BH4Na in P42/nmc, no. 137 was studied in revTPSS, where its bulk modulus B_0 equals 19 GPa. In experiments on BH4Na (P42/nmc), the bulk modulus is 22.2 GPa (tetragonal). α-BiB3O6 in C2 was studied in BLYP (remark: it relaxed far from the starting structure), where its bulk modulus B_0 equals 48 GPa. As measured, it has a bulk modulus of 38 GPa (high-pressure powder XRD). Within BLYP, MgFe2O4 in Imma is found to have a bulk modulus B_0 of 148 GPa. In the lab, MgFe2O4 (inverse spinel, Fd-3m) shows a bulk modulus of 182 GPa (powder). Within HSE06+D3, B1 FNa is found to have a bulk modulus B_0 of 58 GPa. In the lab, it shows a bulk modulus of 48.2 GPa (298 K, adiabatic, from single-crystal elastic constants, ultrasonic).